MgCN2 [Pnma], at 3 GPa by r2SCAN meta-GGA (remark: without LO-TO splitting) → highest phonon wavenumber at q = 0 (without LO–TO splitting) 2189 cm⁻¹
D022 VAl3 [I4/mmm, #139], (110) in-plane biaxial strain of +0.5% by DFT (PBEsol) (remark: without LO-TO splitting) → highest phonon wavenumber at q = 0 (without LO–TO splitting) 394 cm⁻¹
Cd3 Mg2 Se1 Te4 [R3m, #160] by r2SCAN meta-GGA (remark: without LO-TO splitting) → highest phonon wavenumber at q = 0 (without LO–TO splitting) 279 cm⁻¹
HfZr2Cu [P4/mmm], +1.6% biaxial strain in the (001) plane by PET-OMat-S (machine-learned potential) (remark: without LO-TO splitting) → highest phonon wavenumber at q = 0 (without LO–TO splitting) 173 cm⁻¹
Ti2InAl [P4/mmm] by DFT (PBEsol) (remark: without LO-TO splitting) → highest phonon wavenumber at q = 0 (without LO–TO splitting) 326 cm⁻¹
Gd1 O4 Ta1 [P2/c, #13], +2% equibiaxial strain in (001), other strain components zero by r2SCAN meta-GGA (remark: without LO-TO splitting) → highest phonon wavenumber at q = 0 (without LO–TO splitting) 784 cm⁻¹
Be5 Ti1 [P6/mmm, #191] by HISS (remark: without LO-TO splitting) → highest phonon wavenumber at q = 0 (without LO–TO splitting) 797 cm⁻¹
rock-salt MgO by DFT-LDA (remark: without LO-TO splitting) → highest phonon wavenumber at q = 0 (without LO–TO splitting) 416 cm⁻¹; vs measured: highest zone-centre phonon = 401 cm⁻¹ (rocksalt, powder, IR absorption)
As1 Br6 K2 Tl1 [R3, #146] by SevenNet-l3i5 (machine-learned potential) (remark: without LO-TO splitting) → highest phonon wavenumber at q = 0 (without LO–TO splitting) 150 cm⁻¹
MgTiAuCu [F-43m] by rVV10 (remark: without LO-TO splitting) → highest phonon wavenumber at q = 0 (without LO–TO splitting) 265 cm⁻¹
Pd3SnSe5 [R3] by MACE-MPA-0 (machine-learned potential) (remark: without LO-TO splitting) → highest phonon wavenumber at q = 0 (without LO–TO splitting) 181 cm⁻¹
Be4 Cd1 Hg1 S6 [P3m1, #156] by DFT (PBEsol) (remark: without LO-TO splitting) → highest phonon wavenumber at q = 0 (without LO–TO splitting) 641 cm⁻¹